Calculated properties

Crystal, Space group, System, Method, Remark, Result, observed
YbFCl, P4/nmm, at 3 gigapascals, SCAN, 4f levels left out, computed minimum direct energy gap 6.372 eV, -
Al4GaP5, I-4, -, DD-r²SCANH, -, computed minimum direct energy gap 2.968 eV, -
Na2La2BiCl5, I4/mmm, -, HSE06+D3(BJ), -, computed minimum direct energy gap 0.464 eV; hole eff. mass (directional harmonic avg.) 0.199 mₑ, -
Rb2TeCl4Br2, I4/mmm, -, hybrid DFT (HSE06), -, computed minimum direct energy gap 3.310 eV; hole eff. mass (directional harmonic avg.) 1.357 mₑ, -
Sn6SSeTe4, Cm, -, GW (G0W0@r²SCAN), doubtful, computed minimum direct energy gap 0.275 eV, -
pavonite (AgBi3S5), -, -, DFT (PBEsol), -, computed minimum direct energy gap 0.396 eV, "band gap = 0.6 eV (polycrystal, 295 K, diffuse reflectance absorption edge)"
ZnSiP2, Pna21, -, hybrid DFT (HSE06), -, computed minimum direct energy gap 2.269 eV, ZnSiP2 (I-42d): smallest direct gap = 2.96 eV (298 K)
InGa3Tl4Se8, P3m1, (0001)-plane biaxial strain: +0.5%, r²SCAN+D3(BJ), doubtful: the gap is so narrow that the bands may be crossed or inverted, computed minimum direct energy gap 0.088 eV, -
Cd4SSe3, Pmm2, -, GW (G0W0@PBE), -, computed minimum direct energy gap 1.293 eV, -
SnGe12Si3, Pm, -, hybrid DFT (HSE06), -, computed minimum direct energy gap 0.630 eV, -
tetradymite-type Bi2Se2Te, -, (11-20)-plane biaxial strain: +1.5%, r²SCAN+D3(BJ), -, computed minimum direct energy gap 1.034 eV, "unstrained Bi2Se2Te (alloy, R-3m): band gap = 0.25 eV (ARPES at 10-80 K)"
Al5InP2As4, P3m1, +2% [1-100] uniaxial strain, GW (G0W0@PBE), -, computed minimum direct energy gap 1.905 eV, -
Al4BSb5, I-4m2, -, r²SCANh, -, computed minimum direct energy gap 0.894 eV, -
AuAs3O8, C2/m, -, MS2, -, computed minimum direct energy gap 0.969 eV, -
HgZn3Se3Te, P3m1, -, hybrid DFT (HSE06), -, computed minimum direct energy gap 0.243 eV, -
Mg2SbAs3, Cmc21, -, M08-HX, -, computed minimum direct energy gap 3.550 eV, -
Ba3Ti2O7, Imm2, -1% biaxial strain in the (010) plane, DFT (r2SCAN), -, computed minimum direct energy gap 2.490 eV, -
Ga7AlTe3Se5, P3m1, (0001)-plane biaxial strain: +1.5%, HSE06+D3(BJ), -, computed minimum direct energy gap 1.022 eV, -
LiH3NBr, P21, -, PBEsol+D3(BJ), -, computed minimum direct energy gap 4.483 eV, -
HgZn3S2Se2, R3m, (0001)-plane biaxial strain: -1%, hybrid DFT (HSE06), -, computed minimum direct energy gap 1.107 eV; strain energy Es 1.893 meV per atom; average in-plane stress (σxx + σyy)/2 (tensile > 0) -1.205 GPa, -
NaHS, Pmc21, -, hybrid DFT (HSE06), -, computed minimum direct energy gap 4.288 eV, -
2H-WTe2, -, -1.5% [11-20] uniaxial strain, MN12-SX, -, computed minimum direct energy gap 1.421 eV; median energy of optical excitations 4.080 eV, -
Cd3Pb2Se3TeS, Cm, -, DFT (r2SCAN), -, computed minimum direct energy gap 1.677 eV, -
C3S8, P-1, -, r²SCAN+rVV10, -, computed minimum direct energy gap 1.744 eV, -